gamma-tungsten oxide (W18O49) was studied in r²SCAN+U (remark: in its own antiferromagnetic order), where its net magnetization equals 0.00 Bohr magnetons per atom.
Within hybrid DFT (HSE06), rock salt YbSe is found to have a theoretical direct gap E_g^dir of 1.51 eV.
Within RPA, C15 LaPt2 [Fd-3m] (on the r2SCAN structure) is found to have a formation energy of -1.06 eV/atom.
monoclinic Tl2BiP2S7 [C2/c] was studied in DFT (r2SCAN), where its formation energy equals -0.47 eV/atom.
rutile-type CrO2 was studied in DFT (r2SCAN), where its a equals 4.406 angstrom. As measured, CrO2 (P42/mnm) has a = 4.421, c = 2.916 Å (rutile).
hexagonal In2BP3O12 [P6_3/m] was studied in vdW-DF-cx, where its theoretical direct gap E_g^dir equals 4.09 eV.
Within RPA, CsCl-type TiCo (on the r2SCAN structure) (remark: from hcp Ti and ferromagnetic hcp Co) is found to have a formation energy of -0.31 eV/atom. When TiCo (Pm-3m) is measured, the formation enthalpy is -82.6 kJ/mol, or -0.428 eV/atom (298 K, direct synthesis calorimetry).
Within BLYP, CaSi2B2O8 [Pnma] is found to have a total (electronic + ionic) dielectric constant of 8.0. In the lab, it shows a static permittivity of 6.74 (by parallel-plate capacitance, on a single crystal).
Within DFT (r2SCAN), orthorhombic Ba2YCu4O8 [Cmmm] is found to have a K_0 of 117 GPa. Experiment gives it a bulk modulus of 106 GPa (Birch equation fit to low-pressure data, with B'=39, neutron diffraction under pressure).
cementite-type Pd3Si was studied in PET-OMATPES (a learned potential that was trained on r²SCAN), at its own relaxed structure and not DFT's, where its formation energy equals -0.59 eV/atom. When Pd3Si (Pnma) is measured, the formation enthalpy is -253 kJ/mol (298 K).
orthorhombic Ir2S3 [Pbcn] was studied in BEEF-vdW, where its volume equals 16.2 Å^3/atom.
LuFe2O4 [R-3m] was studied in r²SCANh, where its volume equals 12.0 Å^3/atom. In experiments on it, the volume is 12.34 Å³/atom (diffraction).
Within PBE0, cubic Yb2CdS4 [Fd-3m] (remark: in its own antiferromagnetic order) is found to have a net magnetization of 0.00 Bohr magnetons per atom.
Within AM05, monoclinic Tl2Hg3Te4 [C2/c] is found to have a formation energy of -0.18 eV/atom.
monoclinic GaBr3 [P2_1/c] was studied in DFT (r2SCAN), where its crystal cohesive energy equals 2.65 eV/atom. Experimentally, GaBr3 (phase not stated) has a cohesive energy of 2.64 eV per atom (heats of formation).
trigonal BiTeI [P3m1] was studied in r²SCAN+rVV10, where its volume equals 38.4 Å^3/atom.